{"formula": "AlInSbBi", "sg": "Pmm2", "case": "biaxially strained by -1.6% in the (010) plane", "xc": "PBE0", "remark": "doubtful: the run may have ended in a false, metastable or unconverged electronic or spin state", "calculated band gap [eV]": 0.34}
{"formula": "GaIn₃P₂As₂", "sg": "Amm2", "case": "+3.38% [100]/[010] shear strain", "xc": "GW (G0W0@HSE06)", "calculated band gap [eV]": 0.91}
{"formula": "KSeO2F", "sg": "P21/m", "case": "-0.8% uniaxial strain along [100]", "xc": "evGW0@r2SCAN", "calculated band gap [eV]": 7.52}
{"formula": "AgIn₃Au₂", "sg": "R3m", "xc": "DFT-HSE06", "calculated band gap [eV]": 0.00}
{"formula": "NbTiHf₂N", "sg": "P4/mmm", "xc": "DFT-HSE06", "calculated band gap [eV]": 0.00}
{"formula": "Ni₅Zr", "sg": "Cmmm", "xc": "DFT-HSE06", "calculated band gap [eV]": 0.00, "experiment": "Ni5Zr (AuBe5 type, F-43m): band gap 0 eV (a metal, no gap)"}
{"formula": "MgCa₃PSbI₂", "sg": "Pm", "xc": "DFT-HSE06", "calculated band gap [eV]": 1.35}
{"formula": "Al₂Cd₂CaSe₆", "sg": "P1", "xc": "DD-r2SCANH", "calculated band gap [eV]": 3.24}
{"formula": "AlGa₃N₂P₂", "sg": "P3m1", "case": "+1.5% uniaxial deformation along [112̄0], cell otherwise fixed", "xc": "MS-PBEl", "calculated band gap [eV]": 0.00}
{"formula": "MoSSe", "sg": "Cm", "case": "biaxially strained by +2.25% in the (100) plane", "xc": "GW (G0W0@r2SCAN)", "calculated band gap [eV]": 1.02, "experiment": "MoSSe (Janus 1H monolayer, P3m1): optical gap 1.75 eV (monolayer, 77 K, photoluminescence)"}
{"formula": "Ni₅Nb", "sg": "F4̄3m", "case": "pressure: 4 GPa", "xc": "DFT-HSE06", "calculated band gap [eV]": 0.00}
{"formula": "K₂RbCsI₄", "sg": "P2/m", "xc": "B1WC", "calculated band gap [eV]": 4.84}